According to DFT (r2SCAN), Al3Ag5 (C2/m) has an average volume per atom of 16.5 Å^3/atom.

According to hybrid DFT (HSE06), SnTe5 (P2/m) has an average volume per atom of 32.4 Å^3/atom.

At the DFT (r2SCAN) level, Ca3Ru2O7 (Cmc21) shows an average volume per atom of 12.1 Å^3/atom.

According to r2SCAN+rVV10, SrSbSe2F (P4/nmm) has an average volume per atom of 23.9 Å^3/atom.

At the r2SCAN+U level, Cu6GdLiO8 (P2/m) shows an average volume per atom of 10.5 Å^3/atom.

When InTaO4 (P2/c) is measured, the volume is 11.98 Å³/atom (diffraction). At the r2SCAN+rVV10 level, wolframite indium tantalate shows an average volume per atom of 12.0 Å^3/atom.

At the DFT (r2SCAN) level, Ti3MgN4 (Cmmm) shows an average volume per atom of 9.6 Å^3/atom.

According to DFT (r2SCAN), Ti3GaO (Cmcm) has an average volume per atom of 13.4 Å^3/atom.

When AlSb (F-43m) is measured, the volume is 28.86 Å³/atom (diffraction). At the r2SCAN+rVV10 level, AlSb (P63/mmc) shows an average volume per atom of 23.1 Å^3/atom.

At the DFT (r2SCAN) level, SnY3N2 (P63/mmc) shows an average volume per atom of 18.7 Å^3/atom.

In experiments on NiGa (Pm-3m), the volume is 12.09 Å³/atom (diffraction). At the revTPSS level, B2 NiGa (Pm-3m) shows an average volume per atom of 11.8 Å^3/atom.

In the lab, TiS2 (P-3m1) shows a volume of 19.14 Å³/atom (diffraction). According to DFT (r2SCAN), titanium disulfide (P-3m1) has an average volume per atom of 20.2 Å^3/atom.

At the DFT (r2SCAN) level, Ga6Pt4Y (P-6m2) shows an average volume per atom of 16.9 Å^3/atom.

According to DFT (r2SCAN), Nb5PbSe8 (C2/m) has an average volume per atom of 21.1 Å^3/atom.

According to DFT (r2SCAN), SrSi2O5 (Cmce) has an average volume per atom of 10.2 Å^3/atom.

According to DFT (r2SCAN), Zr5AlSn2 (I4/mcm) has an average volume per atom of 21.8 Å^3/atom.